First-principles data

[DFT-HSE06] Ag2Sc2Sr3O5Se2 [#139]: theoretical energy gap = 2.34 eV [lab value: band gap = 2.4 eV (polycrystal, 295 K, diffuse reflectance)]
[GW (G0W0 from HSE06)] SrGeAs2O8 [C2/m]: theoretical energy gap = 6.40 eV
[DFT-HSE06] Mg2NaRbP2 [#99]: theoretical energy gap = 1.93 eV
[DFT-HSE06] NiV5 [#10], +1% (001) biaxial strain: theoretical energy gap = 0.00 eV
[HSE06+D3(BJ)] AlPS4 [#82]: theoretical energy gap = 3.44 eV
[DFT-r2SCAN] Al2InP2As [#156], +3% (10-10) biaxial strain: theoretical energy gap = 0.80 eV
[DFT-HSE06] CdMg5Te6 [#6]: theoretical energy gap = 2.83 eV
[DFT-HSE06] Mg3CaAs2N6 [#1]: theoretical energy gap = 3.92 eV